Relaxed structures from a DFT study of Fe on B's site in BAs (F-43m)

They can include metastable forms and reference structures, such as a clean host or a free molecule. Learned potentials proposed many of the starting structures, and made any amorphous part.

A periodic cell (As27B26Fe, net moment 1 μB), relaxed in DD-RSH-CAM with forces of up to 0.12 eV/Å left:
54
Lattice="-7.1767 0 7.1767 0 7.1767 7.1767 -7.1767 7.1767 0" pbc="T T T"
B -2.402 0.013 2.407
B -4.788 2.39 2.411
B -7.168 4.772 2.407
As -3.584 3.594 3.593
As -5.979 5.989 3.582
As -8.364 8.376 3.583
B -7.189 2.424 4.781
B -9.563 4.791 4.791
B -4.785 4.796 4.79
B -11.936 7.171 4.784
B -7.172 7.182 4.787
B -9.559 9.57 4.79
As -5.984 3.601 5.979
As -8.367 5.989 5.981
As -3.589 5.994 5.979
As -10.755 8.372 5.98
As -5.976 8.377 5.98
As -8.36 10.764 5.979
B -9.604 2.441 7.183
B -4.764 2.416 7.16
B -11.916 4.748 7.183
B -7.173 4.795 7.188
B -2.403 4.772 7.16
B -9.561 7.181 7.188
B -4.782 7.184 7.188
B -7.17 9.57 7.188
As -8.372 3.601 8.373
As -10.755 5.98 8.374
As -5.978 5.99 8.379
As -8.365 8.375 8.378
As -3.588 8.385 8.373
As -10.76 10.771 8.372
As -5.971 10.765 8.373
As -13.056 8.479 8.472
As -8.465 13.062 8.472
B -7.176 2.417 9.584
B -9.556 4.798 9.588
B -11.941 7.176 9.583
B -7.172 7.183 9.588
B -9.563 9.574 9.576
B -11.957 11.968 9.576
As -8.359 5.993 10.787
As -10.76 8.373 10.767
As -5.984 8.373 10.788
As -13.159 10.769 10.765
As -8.361 10.774 10.765
As -10.76 13.169 10.767
B -9.584 7.194 11.96
B -11.957 9.575 11.968
B -14.332 11.941 11.958
As -8.507 8.527 13.089
As -13.014 13.015 13.089
As -10.76 10.771 13.166
Fe -7.172 7.182 14.314

A periodic cell (As27B26Fe, charge -1, net moment 2 μB), relaxed in DD-RSH-CAM:
54
Lattice="-7.1767 0 7.1767 0 7.1767 7.1767 -7.1767 7.1767 0" pbc="T T T"
B -7.178 4.767 2.426
B -9.582 7.175 2.425
B -4.77 7.18 2.425
B -7.174 9.589 2.426
As -3.588 3.59 3.586
As -5.978 5.979 3.597
As -8.374 8.376 3.597
B -4.782 4.785 4.803
B -7.176 7.178 4.797
B -9.57 9.571 4.803
As -5.991 3.579 5.977
As -8.376 5.979 5.981
As -3.574 5.992 5.979
As -10.778 8.363 5.979
As -5.976 8.377 5.981
As -8.361 10.777 5.977
B -7.177 4.782 7.183
B -9.575 7.176 7.184
B -4.778 7.18 7.184
B -11.97 9.564 7.183
B -7.175 9.573 7.183
B -9.559 11.968 7.183
As -8.373 3.577 8.365
As -10.781 5.98 8.364
As -5.979 5.982 8.369
As -8.373 8.374 8.369
As -3.571 8.375 8.364
As -10.764 10.766 8.362
As -5.979 10.778 8.365
As -13.101 8.438 8.502
As -8.428 13.095 8.502
B -9.566 4.79 9.565
B -7.176 7.178 9.572
B -9.569 9.57 9.573
B -4.786 9.566 9.565
B -11.96 11.962 9.573
As -8.37 5.983 10.767
As -10.764 8.361 10.761
As -5.982 8.373 10.767
As -13.17 10.766 10.76
As -8.359 10.766 10.761
As -10.765 13.171 10.761
B -9.591 7.2 11.933
B -7.199 9.596 11.932
B -14.33 11.936 11.932
B -11.938 14.332 11.933
B -11.957 9.574 11.962
B -9.572 11.958 11.963
As -8.477 8.488 13.045
As -13.052 13.044 13.045
As -10.764 10.766 13.169
Fe -7.176 7.178 14.324
B -9.587 9.593 14.327
B -11.942 11.94 14.327

A periodic cell (As27B26Fe, charge -3, net moment 4 μB), relaxed in DD-RSH-CAM with forces of up to 0.11 eV/Å left:
54
Lattice="-7.1767 0 7.1767 0 7.1767 7.1767 -7.1767 7.1767 0" pbc="T T T"
As -3.588 3.589 3.574
As -5.984 5.986 3.571
As -8.368 8.37 3.571
B -9.57 4.782 4.8
B -4.788 4.791 4.794
B -7.176 7.178 4.796
B -9.564 9.564 4.794
B -4.782 9.573 4.8
As -5.987 3.58 5.978
As -8.373 5.981 5.976
As -3.577 5.989 5.978
As -10.775 8.366 5.978
As -5.979 8.374 5.976
As -8.365 10.776 5.978
B -7.179 4.784 7.189
B -9.57 7.174 7.189
B -4.782 7.181 7.189
B -11.937 9.596 7.207
B -7.173 9.571 7.189
B -9.591 11.937 7.207
As -8.371 3.576 8.361
As -10.779 5.983 8.361
As -5.984 5.986 8.364
As -8.369 8.369 8.364
As -3.573 8.373 8.361
As -10.764 10.766 8.361
As -5.981 10.78 8.361
As -13.08 8.454 8.455
As -8.449 13.078 8.455
B -9.56 4.794 9.569
B -11.942 7.201 9.597
B -7.176 7.178 9.581
B -14.331 9.589 9.595
B -9.564 9.566 9.579
B -4.792 9.562 9.569
B -7.198 11.943 9.595
B -11.965 11.966 9.579
B -9.587 14.332 9.597
As -8.369 5.985 10.771
As -10.765 8.36 10.761
As -5.983 8.371 10.771
As -13.171 10.766 10.761
As -8.358 10.766 10.761
As -10.764 13.172 10.761
B -9.592 7.213 11.945
B -7.209 9.595 11.946
B -14.319 11.937 11.946
B -11.936 14.319 11.945
As -8.47 8.476 13.061
As -13.059 13.056 13.061
As -10.764 10.766 13.169
Fe -7.176 7.178 14.328
B -9.587 9.591 14.336
B -11.942 11.941 14.336

A periodic cell (As27B26Fe, charge -1), relaxed in DD-RSH-CAM with forces of up to 0.16 eV/Å left:
54
Lattice="-7.1767 0 7.1767 0 7.1767 7.1767 -7.1767 7.1767 0" pbc="T T T"
B -2.451 2.455 0.021
B -4.725 4.724 0.021
B -4.796 2.383 2.419
B -7.189 4.794 2.395
B -2.38 4.796 2.419
B -9.562 7.167 2.397
As -3.588 3.589 3.6
As -5.982 5.984 3.58
As -8.37 8.372 3.58
B -7.208 2.436 4.78
B -9.57 4.784 4.792
B -4.791 4.793 4.8
B -11.925 7.147 4.781
B -7.176 7.178 4.791
B -2.427 7.209 4.781
B -9.561 9.563 4.8
B -4.782 9.571 4.792
B -7.144 11.92 4.78
As -5.985 3.589 5.987
As -8.372 5.982 5.983
As -3.586 5.987 5.986
As -10.766 8.369 5.986
As -5.98 8.373 5.983
As -8.367 10.767 5.986
B -7.179 4.788 7.192
B -9.567 7.175 7.193
B -4.785 7.181 7.193
B -11.961 9.57 7.193
B -7.173 9.568 7.192
B -9.567 11.962 7.193
As -8.374 3.59 8.384
As -10.764 5.978 8.384
As -5.98 5.982 8.384
As -13.149 8.379 8.389
As -8.372 8.373 8.384
As -3.588 8.377 8.384
As -10.764 10.766 8.358
As -5.978 10.765 8.383
As -8.379 13.153 8.389
B -11.967 7.189 9.573
B -7.176 7.178 9.593
B -14.34 9.562 9.572
B -9.573 9.576 9.579
B -11.955 11.956 9.579
As -10.78 8.363 10.75
As -13.167 10.747 10.747
As -8.361 10.785 10.747
As -10.749 13.169 10.75
As -8.361 5.99 10.8
As -5.991 8.365 10.8
As -8.553 8.564 13.087
As -12.977 12.969 13.088
As -10.764 10.766 13.175
Fe -7.177 7.178 14.1

A periodic cell (As27B26Fe, charge -1, net moment 4 μB), relaxed in DD-RSH-CAM:
54
Lattice="-7.1767 0 7.1767 0 7.1767 7.1767 -7.1767 7.1767 0" pbc="T T T"
Fe -7.176 7.178 0.026
B -7.185 4.767 2.419
As -3.588 3.59 3.58
As -5.981 5.988 3.578
As -8.371 8.367 3.578
B -9.57 4.783 4.788
B -4.788 4.789 4.788
B -7.176 7.178 4.789
B -9.564 9.566 4.788
As -5.981 3.582 5.978
As -8.373 5.98 5.977
As -3.582 5.985 5.975
As -10.77 8.371 5.975
As -5.98 8.376 5.977
As -8.371 10.774 5.977
B -7.174 4.783 7.18
B -9.568 7.179 7.18
B -4.784 7.176 7.18
B -11.931 9.598 7.19
B -7.178 9.573 7.18
B -9.598 11.934 7.19
As -8.368 3.578 8.363
As -10.77 5.985 8.366
As -5.979 5.98 8.371
As -8.373 8.376 8.371
As -3.582 8.371 8.366
As -10.764 10.766 8.351
As -5.984 10.778 8.363
As -13.026 8.49 8.494
As -8.503 13.042 8.494
B -9.562 4.788 9.565
B -11.926 7.19 9.606
B -7.176 7.178 9.574
B -14.344 9.589 9.596
B -9.568 9.573 9.577
B -4.79 9.568 9.565
B -11.961 11.959 9.577
B -9.603 14.342 9.606
As -8.371 5.984 10.768
As -10.757 8.358 10.768
As -5.981 8.372 10.768
As -13.176 10.766 10.764
As -8.352 10.766 10.764
As -10.772 13.174 10.768
B -9.591 7.198 11.941
B -7.192 9.593 11.942
B -14.337 11.939 11.942
B -11.938 14.334 11.941
B -11.959 9.573 11.965
As -8.485 8.49 13.037
As -13.043 13.042 13.037
As -10.764 10.766 13.169
B -9.591 9.59 14.336
B -11.938 11.942 14.336

A periodic cell (As27B26Fe, charge +1, net moment 2 μB), relaxed in DD-RSH-CAM with forces of up to 0.10 eV/Å left:
54
Lattice="-7.1767 0 7.1767 0 7.1767 7.1767 -7.1767 7.1767 0" pbc="T T T"
B -2.425 2.425 0.001
Fe -7.176 7.178 0.034
B -2.425 0.024 2.413
B -4.79 2.392 2.399
B -0.018 2.415 2.405
B -7.158 4.764 2.405
B -4.75 7.155 2.413
As -3.588 3.59 3.584
As -5.981 5.986 3.588
As -8.371 8.37 3.588
B -4.768 0.008 4.77
B -7.175 2.41 4.77
B -2.389 2.394 4.783
B -9.567 4.785 4.785
B -4.787 4.785 4.783
B 0 4.768 4.77
B -7.176 7.178 4.784
B -2.408 7.171 4.77
B -4.785 9.57 4.785
As -5.987 3.597 5.975
As -8.371 5.982 5.973
As -3.599 5.989 5.973
As -10.753 8.367 5.973
As -5.981 8.373 5.973
As -8.365 10.758 5.975
B -4.759 2.416 7.144
B -2.417 4.763 7.144
B -11.927 4.754 7.178
B -7.177 4.791 7.178
B -9.562 7.177 7.178
B -4.79 7.179 7.178
B -7.175 9.565 7.178
As -8.375 3.597 8.361
As -10.75 5.976 8.363
As -5.984 5.985 8.368
As -8.368 8.37 8.368
As -3.602 8.38 8.363
As -10.764 10.766 8.376
As -5.977 10.758 8.361
As -12.992 8.524 8.53
As -8.537 13.008 8.53
B -9.562 4.787 9.576
B -4.791 4.789 9.569
B -7.176 7.178 9.572
B -9.561 9.566 9.569
As -8.366 5.986 10.765
As -10.754 8.372 10.771
As -5.986 8.37 10.765
As -13.165 10.768 10.766
As -8.364 10.764 10.766
As -10.775 13.16 10.771
As -8.514 8.518 13.051
As -13.015 13.014 13.051
As -10.764 10.766 13.16

A periodic cell (As27B26Fe, charge +1, net moment 4 μB), relaxed in DD-RSH-CAM:
54
Lattice="-7.1767 0 7.1767 0 7.1767 7.1767 -7.1767 7.1767 0" pbc="T T T"
Fe -7.176 7.178 0.06
B -2.425 0.019 2.421
B -0.013 2.428 2.421
B -7.162 4.751 2.421
B -4.75 7.16 2.421
As -3.588 3.59 3.583
As -5.982 5.983 3.598
As -8.37 8.372 3.598
B -2.392 2.396 4.785
B -4.783 4.783 4.785
B -7.176 7.178 4.789
As -5.993 3.596 5.971
As -8.374 5.981 5.977
As -3.594 5.993 5.971
As -10.758 8.363 5.971
As -5.978 8.375 5.976
As -8.359 10.76 5.971
B -4.774 2.404 7.132
B -2.401 4.775 7.132
B -7.178 4.789 7.176
B -9.566 7.175 7.176
B -4.786 7.181 7.176
B -7.174 9.566 7.176
As -8.374 3.594 8.361
As -10.761 5.977 8.361
As -5.983 5.986 8.364
As -8.369 8.369 8.364
As -3.591 8.379 8.361
As -10.764 10.766 8.387
As -5.978 10.762 8.361
As -13.004 8.526 8.554
As -8.524 13.006 8.554
B -9.567 4.786 9.567
B -4.793 4.795 9.566
B -7.176 7.178 9.565
B -9.559 9.561 9.566
B -4.785 9.569 9.567
As -8.368 5.983 10.758
As -10.752 8.368 10.775
As -5.984 8.372 10.758
As -13.163 10.776 10.774
As -8.366 10.756 10.774
As -10.777 13.164 10.775
B -7.174 4.767 11.932
B -9.587 7.174 11.932
B -4.766 7.181 11.932
B -7.178 9.589 11.932
B -11.958 9.572 11.96
B -9.57 11.961 11.96
As -8.486 8.491 13.046
As -13.043 13.042 13.046
As -10.764 10.766 13.166
B -9.594 9.597 14.342
B -11.935 11.935 14.342

A periodic cell (As27B26Fe, charge -2, net moment 1 μB), relaxed in DD-RSH-CAM with forces of up to 0.14 eV/Å left:
54
Lattice="-7.1767 0 7.1767 0 7.1767 7.1767 -7.1767 7.1767 0" pbc="T T T"
B -4.784 2.391 2.393
B -7.197 4.778 2.42
B -9.574 7.151 2.424
As -3.58 3.592 3.588
As -5.981 5.988 3.579
As -8.363 8.37 3.58
B -9.564 4.787 4.798
B -4.78 4.795 4.798
B -7.169 7.181 4.795
B -9.556 9.569 4.799
B -4.778 9.575 4.796
As -5.975 3.582 5.985
As -8.365 5.986 5.986
As -3.566 5.988 5.988
As -10.769 8.373 5.985
As -5.974 8.377 5.987
As -8.362 10.783 5.987
B -7.169 4.785 7.189
B -9.565 7.181 7.189
B -4.771 7.181 7.189
B -11.939 9.588 7.215
B -7.17 9.578 7.189
B -9.576 11.947 7.22
As -8.362 3.577 8.372
As -10.775 5.988 8.371
As -5.974 5.986 8.378
As -13.096 8.429 8.442
As -8.364 8.376 8.378
As -3.562 8.371 8.374
As -10.76 10.769 8.365
As -5.979 10.789 8.372
As -8.416 13.105 8.447
B -9.556 4.796 9.571
B -11.948 7.201 9.593
B -7.169 7.181 9.586
B -14.324 9.581 9.594
B -9.563 9.572 9.583
B -11.955 11.964 9.584
As -8.363 5.987 10.783
As -10.766 8.362 10.763
As -5.973 8.375 10.784
As -13.166 10.768 10.768
As -8.352 10.775 10.765
As -10.759 13.175 10.771
B -9.588 7.214 11.944
B -7.199 9.605 11.945
B -14.312 11.946 11.956
B -11.933 14.322 11.955
As -8.486 8.506 13.045
As -13.069 13.08 13.09
As -10.765 10.775 13.176
Fe -7.213 7.212 14.292
B -9.584 9.598 14.337
B -11.943 11.953 14.333

A periodic cell (As27B26Fe, charge -2, net moment 3 μB), relaxed in DD-RSH-CAM:
54
Lattice="-7.1767 0 7.1767 0 7.1767 7.1767 -7.1767 7.1767 0" pbc="T T T"
B -7.196 4.774 2.421
B -9.579 7.157 2.423
As -3.583 3.594 3.587
As -5.981 5.992 3.574
As -8.363 8.374 3.575
B -9.566 4.787 4.793
B -4.785 4.797 4.795
B -7.172 7.183 4.792
B -9.558 9.568 4.796
As -5.976 3.582 5.984
As -8.368 5.986 5.984
As -3.57 5.987 5.984
As -10.774 8.378 5.984
As -5.975 8.38 5.984
As -8.367 10.783 5.984
B -7.17 4.786 7.187
B -9.569 7.185 7.187
B -4.774 7.181 7.187
B -11.934 9.599 7.213
B -7.174 9.579 7.187
B -9.586 11.942 7.213
As -8.362 3.578 8.371
As -10.778 5.993 8.371
As -5.973 5.985 8.379
As -8.369 8.38 8.379
As -3.566 8.374 8.372
As -10.76 10.771 8.356
As -5.981 10.788 8.371
As -13.075 8.461 8.459
As -8.447 13.08 8.46
B -9.559 4.797 9.568
B -11.941 7.209 9.599
B -7.171 7.182 9.584
B -14.324 9.591 9.598
B -9.567 9.579 9.584
B -4.786 9.569 9.568
B -11.952 11.964 9.585
As -8.367 5.987 10.781
As -10.76 8.361 10.769
As -5.976 8.378 10.781
As -13.17 10.771 10.767
As -8.349 10.77 10.768
As -10.76 13.182 10.769
B -9.588 7.213 11.949
B -11.932 14.328 11.95
B -11.954 9.579 11.97
B -7.201 9.599 11.951
B -14.319 11.942 11.95
As -8.465 8.48 13.061
As -13.055 13.061 13.061
As -10.76 10.771 13.176
Fe -7.172 7.182 14.336
B -9.581 9.593 14.333
B -11.939 11.949 14.333

A periodic cell (As27B26Fe, net moment 3 μB), relaxed in DD-RSH-CAM with forces of up to 0.13 eV/Å left:
54
Lattice="-7.1767 0 7.1767 0 7.1767 7.1767 -7.1767 7.1767 0" pbc="T T T"
Fe -7.176 7.178 0.025
B -2.424 0.007 2.43
B -7.17 4.761 2.425
B -4.751 7.172 2.43
B -7.182 9.595 2.425
As -3.588 3.59 3.583
As -5.979 5.984 3.597
As -8.373 8.372 3.597
B -4.783 4.784 4.793
B -7.176 7.178 4.794
B -9.569 9.572 4.793
As -5.992 3.586 5.972
As -8.375 5.979 5.978
As -3.585 5.994 5.971
As -10.767 8.362 5.971
As -5.977 8.377 5.978
As -8.36 10.77 5.972
B -4.779 2.398 7.153
B -7.177 4.784 7.179
B -2.397 4.781 7.153
B -9.569 7.176 7.179
B -4.783 7.179 7.179
B -7.175 9.571 7.179
As -8.371 3.583 8.362
As -10.769 5.98 8.363
As -5.981 5.983 8.366
As -8.371 8.373 8.366
As -3.583 8.376 8.363
As -10.764 10.766 8.371
As -5.981 10.773 8.362
As -13.025 8.497 8.542
As -8.503 13.035 8.542
B -9.565 4.786 9.565
B -4.788 4.788 9.57
B -7.176 7.178 9.568
B -9.564 9.568 9.57
B -4.787 9.569 9.565
As -8.37 5.983 10.759
As -10.754 8.363 10.771
As -5.982 8.373 10.759
As -13.169 10.771 10.768
As -8.36 10.761 10.768
As -10.774 13.169 10.771
B -9.589 7.189 11.93
B -4.763 7.166 11.93
B -7.189 9.591 11.93
B -14.34 11.941 11.93
B -11.957 9.573 11.962
B -9.572 11.959 11.962
As -8.485 8.49 13.036
As -13.044 13.042 13.036
As -10.764 10.766 13.171
B -9.588 9.591 14.336
B -11.94 11.942 14.336

A periodic cell (As27B26Fe, atomic moments summing to 0.9 μB), relaxed in r2SCAN with forces of up to 0.14 eV/Å left:
54
Lattice="-7.1767 0 7.1767 0 7.1767 7.1767 -7.1767 7.1767 0" pbc="T T T"
B -2.443 2.447 0.003
B -4.744 4.742 0.004
B -2.401 0.013 2.393
B -4.787 7.176 2.393
As -3.592 3.594 3.585
As -5.985 5.983 3.581
As -8.38 8.383 3.582
B -2.397 2.396 4.786
B -9.572 4.791 4.785
B -4.791 4.792 4.784
B -11.945 7.17 4.777
B -7.182 7.184 4.774
B -2.417 7.196 4.777
B -4.791 9.572 4.784
As -5.994 3.602 5.97
As -8.373 5.99 5.973
As -3.599 5.994 5.971
As -10.766 8.371 5.974
As -5.989 8.375 5.975
As -8.371 10.765 5.97
B -4.782 2.409 7.15
B -7.183 4.795 7.178
B -2.405 4.782 7.15
B -9.57 7.181 7.178
B -4.792 7.185 7.177
B -7.182 9.571 7.178
As -8.379 3.602 8.369
As -10.764 5.986 8.368
As -5.987 5.989 8.37
As -13.117 8.428 8.415
As -8.375 8.374 8.371
As -3.599 8.381 8.368
As -10.77 10.771 8.367
As -5.985 10.762 8.369
As -8.423 13.116 8.414
B -7.183 2.406 9.57
B -9.566 4.8 9.581
B -4.79 4.791 9.565
B -7.181 7.181 9.576
B -9.573 9.574 9.564
B -4.798 9.566 9.582
B -7.181 11.959 9.568
As -8.376 10.777 10.75
As -8.366 5.994 10.783
As -10.773 8.378 10.752
As -5.997 8.369 10.782
As -13.162 10.764 10.75
As -10.765 13.162 10.752
B -7.2 9.6 11.951
B -14.339 11.941 11.951
As -8.499 8.511 13.12
As -13.041 13.032 13.12
As -10.771 10.771 13.156
Fe -7.182 7.184 14.273
